Relaxed structures from a DFT study of Cr on In's site in InP (F-43m); neutral

They can include metastable forms, forms that only their symmetry keeps from distorting, and reference structures, such as a clean host or a free molecule. Many lattices were held, and may come from another functional.

A supercell with the defect (1 Cr, 31 In and 32 P atoms, net moment 3 μB), relaxed in r2SCAN:
64
Lattice="0 11.8937 0 -11.8937 0 0 0 0 11.8937" pbc="T T T"
In -5.947 0 0
Cr 0 0 0
In -8.972 2.922 0.012
In -5.946 5.947 0
In 0 5.947 0
In -2.921 8.973 0.012
P -10.526 1.367 1.416
P -1.367 10.527 1.417
P -4.449 1.481 1.483
P -7.454 4.44 1.474
P -1.481 4.449 1.482
P -10.413 7.445 1.483
P -4.439 7.454 1.473
P -7.444 10.413 1.482
In -8.949 0.001 2.959
In -11.891 2.944 2.958
In -5.944 2.972 2.963
In -8.922 5.95 2.963
In -2.972 5.944 2.963
In -5.949 8.922 2.963
In -0.002 8.951 2.959
In -2.944 11.892 2.959
P -7.439 1.484 4.446
P -10.409 4.455 4.446
P -1.483 7.439 4.446
P -4.454 10.41 4.447
P -1.49 1.49 4.469
P -4.461 4.461 4.456
P -7.432 7.432 4.455
P -10.403 10.403 4.47
In -5.946 0 5.947
In 0 0 5.947
In -8.915 2.978 5.94
In -5.946 5.947 5.947
In 0.001 5.947 5.947
In -2.978 8.915 5.94
In -2.978 2.978 5.954
In -8.915 8.915 5.954
P -10.403 1.49 7.425
P -4.454 1.484 7.448
P -7.432 4.461 7.438
P -1.484 4.455 7.448
P -10.409 7.439 7.448
P -4.461 7.432 7.438
P -7.439 10.41 7.448
P -1.49 10.404 7.424
In -2.944 0.002 8.935
In -0.002 2.943 8.936
In -5.949 2.972 8.931
In -8.921 5.944 8.931
In -2.972 5.95 8.931
In -5.944 8.922 8.931
In -11.892 8.95 8.935
In -8.95 11.892 8.935
P -7.444 1.481 10.411
P -10.413 4.449 10.412
P -4.439 4.439 10.42
P -1.481 7.445 10.411
P -7.454 7.454 10.42
P -4.449 10.413 10.411
P -1.367 1.367 10.478
P -10.526 10.526 10.477
In -2.921 2.922 11.882
In -8.972 8.972 11.881

A supercell with the defect (1 Cr, 107 In and 108 P atoms, net moment 3 μB), relaxed in r2SCAN:
216
Lattice="0 17.8406 0 -17.8406 0 0 0 0 17.8406" pbc="T T T"
In -2.913 2.916 -0.001
In -5.924 5.925 0
In -8.924 8.917 -0.002
In -2.97 8.921 0
In -11.915 11.917 0
In -5.946 11.895 0.003
In -0.002 11.899 0.002
In -14.925 14.928 -0.001
In -8.919 14.87 0
In -2.962 14.878 0.03
In -5.942 17.838 0.003
Cr -0.035 17.806 0.037
P -16.452 1.389 1.316
P -1.427 16.413 1.427
P -10.405 1.488 1.484
P -4.446 1.475 1.486
P -13.396 4.445 1.475
P -7.427 4.455 1.485
P -1.478 4.456 1.478
P -16.353 7.435 1.484
P -10.413 7.428 1.483
P -4.455 7.43 1.485
P -13.386 10.414 1.485
P -7.436 10.405 1.486
P -1.488 10.409 1.488
P -16.366 13.395 1.486
P -10.41 13.385 1.485
P -4.461 13.379 1.494
P -13.384 16.362 1.478
P -7.431 16.353 1.488
In -14.924 0.001 2.913
In 0.001 2.916 2.913
In -8.919 0 2.97
In -11.903 2.969 2.965
In -5.936 2.966 2.967
In -14.872 5.937 2.965
In -8.922 5.941 2.969
In -2.969 5.94 2.969
In -11.9 8.919 2.969
In -5.95 8.914 2.972
In 0 8.921 2.97
In -14.874 11.905 2.967
In -8.927 11.891 2.972
In -2.979 11.889 2.979
In -11.901 14.872 2.969
In -5.952 14.862 2.979
In -0.03 14.879 2.962
In -2.962 17.811 2.962
P -13.417 1.475 4.42
P -1.486 1.475 4.445
P -16.366 4.423 4.42
P -16.366 16.354 4.445
P -7.429 1.485 4.456
P -10.412 4.454 4.454
P -4.457 4.457 4.457
P -13.387 7.428 4.454
P -7.437 7.428 4.46
P -1.485 7.43 4.455
P -16.356 10.412 4.456
P -10.413 10.404 4.46
P -4.464 10.399 4.464
P -13.383 13.384 4.457
P -7.441 13.376 4.464
P -1.494 13.38 4.461
P -4.461 16.347 4.461
P -10.41 16.355 4.455
In -11.915 0 5.924
In -14.874 2.967 5.932
In -8.921 2.969 5.941
In -2.967 2.966 5.936
In -11.896 5.944 5.941
In -5.946 5.941 5.946
In 0 5.926 5.924
In -14.872 8.92 5.941
In -8.923 8.917 5.946
In -2.972 8.914 5.95
In -11.899 11.895 5.946
In -0.003 11.895 5.946
In -14.874 14.873 5.936
In -8.927 14.868 5.95
In -5.946 17.838 5.946
In -0.003 17.838 5.941
In -5.95 11.89 5.95
In -2.979 14.862 5.952
P -16.356 1.485 7.428
P -10.415 1.48 7.42
P -4.456 1.485 7.429
P -13.386 4.455 7.423
P -7.433 4.454 7.433
P -1.485 4.455 7.427
P -16.361 7.425 7.42
P -10.41 7.431 7.432
P -4.46 7.428 7.437
P -13.387 10.408 7.433
P -7.437 10.403 7.437
P -1.486 10.405 7.436
P -16.356 13.385 7.429
P -10.413 13.381 7.437
P -4.464 13.377 7.441
P -13.386 16.355 7.427
P -7.436 16.354 7.436
P -1.488 16.353 7.431
In -14.868 0.002 8.917
In -8.924 0.002 8.924
In -2.97 0 8.919
In -17.838 2.972 8.917
In -11.892 2.972 8.912
In -5.941 2.969 8.921
In -14.868 5.948 8.912
In -8.918 5.945 8.918
In -2.969 5.941 8.922
In -11.896 8.923 8.918
In -5.946 8.917 8.923
In 0.002 8.917 8.924
In -14.872 11.9 8.921
In -8.923 11.895 8.923
In -2.972 11.891 8.927
In -11.9 14.872 8.922
In -5.95 14.869 8.927
In 0 14.87 8.919
P -13.378 1.488 10.402
P -7.42 1.48 10.415
P -1.484 1.488 10.405
P -16.353 4.463 10.402
P -10.404 4.458 10.404
P -4.454 4.453 10.412
P -13.383 7.437 10.404
P -7.433 7.431 10.41
P -1.483 7.428 10.413
P -16.361 10.421 10.415
P -10.41 10.408 10.41
P -4.46 10.404 10.413
P -13.387 13.387 10.412
P -7.436 13.381 10.413
P -1.485 13.385 10.41
P -16.353 16.356 10.405
P -10.413 16.357 10.413
P -4.455 16.355 10.41
In -17.834 0.007 11.893
In -11.903 0.004 11.902
In -5.923 0 11.915
In -14.86 2.981 11.886
In -8.912 2.972 11.892
In -2.965 2.969 11.903
In -17.837 5.938 11.903
In -5.941 5.944 11.896
In -11.889 5.952 11.889
In -14.868 8.928 11.892
In -8.918 8.923 11.895
In -2.969 8.919 11.899
In -11.896 11.899 11.896
In -5.946 11.894 11.899
In 0 11.917 11.915
In -14.872 14.876 11.903
In -8.922 14.872 11.899
In -2.969 14.872 11.901
P -16.344 1.496 13.37
P -10.402 1.488 13.378
P -4.42 1.475 13.418
P -1.475 4.444 13.396
P -13.374 4.466 13.374
P -7.423 4.455 13.386
P -16.353 7.439 13.378
P -10.404 7.437 13.383
P -4.454 7.428 13.387
P -13.386 10.417 13.386
P -7.433 10.408 13.387
P -1.485 10.413 13.386
P -16.366 13.421 13.418
P -10.412 13.386 13.387
P -4.457 13.384 13.383
P -13.396 16.365 13.396
P -7.427 16.355 13.386
P -1.478 16.362 13.385
In -14.887 0.015 14.887
In -8.917 0.002 14.868
In -2.913 0.001 14.925
In -17.826 2.953 14.887
In -11.885 2.981 14.86
In -5.932 2.967 14.873
In -8.912 5.948 14.868
In -2.965 5.937 14.872
In -14.86 5.955 14.86
In -17.838 8.924 14.868
In -11.892 8.928 14.868
In -5.941 8.92 14.872
In -14.873 11.908 14.873
In -8.921 11.899 14.872
In -2.967 11.905 14.874
In -11.903 14.876 14.872
In -5.936 14.873 14.874
In 0.001 14.928 14.925
P -13.37 1.496 16.344
P -16.344 4.471 16.344
P -7.429 1.485 16.355
P -4.42 4.423 16.366
P -10.402 4.463 16.353
P -13.378 7.439 16.353
P -7.42 7.425 16.36
P -1.484 7.435 16.353
P -16.355 10.412 16.356
P -10.415 10.421 16.36
P -4.456 10.412 16.356
P -13.417 13.42 16.365
P -7.429 13.385 16.356
P -1.486 13.395 16.366
P -10.405 16.356 16.353
P -4.446 16.354 16.366
P -1.316 1.388 16.453
P -16.453 16.525 16.453
In -11.893 0.006 17.834
In -14.886 2.954 17.825
In -8.917 2.972 17.838
In -17.834 5.947 17.834
In -11.902 5.938 17.837
In -14.868 8.923 17.838

A supercell with the defect (1 Cr, 31 In and 32 P atoms, net moment 3 μB), relaxed in HSE06 with r2SCAN's correction to the forces for the k-mesh:
64
Lattice="0 11.8446 0 -11.8446 0 0 0 0 11.8446" pbc="T T T"
In -8.941 2.904 0.012
In -5.924 5.92 -0.001
In -0.002 5.923 0.002
In -2.905 8.94 0.02
In -5.922 11.843 0.002
P -10.476 1.368 1.437
P -1.373 10.473 1.449
P -4.429 1.475 1.475
P -7.426 4.419 1.463
P -1.475 4.432 1.475
P -10.37 7.417 1.476
P -4.421 7.424 1.465
P -7.413 10.369 1.475
In -5.921 2.959 2.948
In -8.886 5.924 2.948
In -2.942 -0.001 2.961
In -0.006 2.936 2.956
In -2.962 5.919 2.951
In -5.926 8.882 2.95
In -0.002 8.905 2.961
In -8.908 11.838 2.957
P -7.406 1.48 4.427
P -10.365 4.439 4.426
P -4.444 4.443 4.435
P -7.401 7.4 4.435
P -1.48 7.403 4.432
P -4.442 10.365 4.432
P -1.487 1.487 4.456
P -10.358 10.358 4.457
In -5.924 0.002 5.923
In -8.877 2.968 5.913
In -2.969 2.968 5.932
In -11.842 5.921 5.923
In -5.923 5.921 5.922
In -8.876 8.875 5.932
In -2.969 8.876 5.916
In -0.002 11.843 5.923
P -10.358 1.487 7.387
P -4.439 1.481 7.414
P -7.4 4.444 7.407
P -1.479 4.443 7.413
P -10.363 7.405 7.414
P -4.443 7.401 7.408
P -7.402 10.366 7.413
P -1.485 10.36 7.39
In -8.903 0.003 8.885
In -2.939 -0.001 8.89
In -11.842 2.942 8.886
In -5.926 2.961 8.896
In -8.884 5.918 8.896
In -2.96 5.927 8.897
In -5.918 8.884 8.897
In -0.001 8.906 8.89
P -1.372 1.382 10.403
P -7.413 1.475 10.368
P -10.369 4.432 10.368
P -4.42 4.423 10.376
P -7.422 7.424 10.376
P -1.474 7.418 10.369
P -4.427 10.371 10.37
P -10.462 10.473 10.402
In -2.91 2.909 11.832
In -8.936 8.934 11.832
Cr -0.002 11.843 11.838

A supercell with the defect (1 Cr, 31 In and 32 P atoms, net moment 3 μB), relaxed in PBEsol with r2SCAN's correction to the forces for the k-mesh:
64
Lattice="0 11.8636 0 -11.8636 0 0 0 0 11.8636" pbc="T T T"
In -5.934 0 0
In -8.964 2.9 0.023
In -5.931 5.932 0.005
In 0.001 5.93 0
In -2.9 8.964 0.01
P -10.529 1.334 1.4
P -1.319 10.546 1.367
P -4.437 1.478 1.477
P -7.438 4.426 1.467
P -1.474 4.436 1.477
P -10.387 7.427 1.477
P -4.417 7.446 1.462
P -7.427 10.389 1.476
In -0.003 8.941 2.938
In -2.924 11.862 2.938
In -8.93 0.002 2.953
In -11.861 2.932 2.952
In -5.931 2.965 2.957
In -8.899 5.933 2.956
In -2.964 5.932 2.953
In -5.932 8.899 2.953
P -7.42 1.482 4.435
P -10.382 4.444 4.435
P -4.448 4.454 4.44
P -7.409 7.416 4.44
P -1.475 7.43 4.425
P -4.434 10.388 4.425
P -1.486 1.488 4.457
P -10.376 10.378 4.458
In 0 0 5.933
In -8.896 2.967 5.931
In -2.974 2.972 5.941
In -5.932 5.931 5.932
In -0.005 5.932 5.932
In -8.891 8.889 5.941
In -2.972 8.891 5.923
In -5.931 11.858 5.932
P -10.38 1.485 7.411
P -4.443 1.481 7.429
P -1.479 4.441 7.432
P -7.412 4.452 7.42
P -10.383 7.421 7.429
P -4.448 7.415 7.418
P -7.423 10.385 7.431
P -1.485 10.379 7.405
In -2.937 0.001 8.916
In -0.012 2.922 8.926
In -5.938 2.962 8.912
In -8.902 5.925 8.912
In -2.968 5.932 8.91
In -5.932 8.896 8.91
In 0.001 8.928 8.916
In -8.941 11.852 8.925
P -7.432 1.476 10.386
P -10.388 4.432 10.386
P -4.426 4.426 10.396
P -7.438 7.438 10.397
P -1.475 7.426 10.384
P -4.438 10.388 10.384
P -1.345 1.329 10.479
P -10.534 10.519 10.478
Cr -11.851 0.012 11.856
In -2.909 2.905 11.852
In -8.959 8.954 11.851
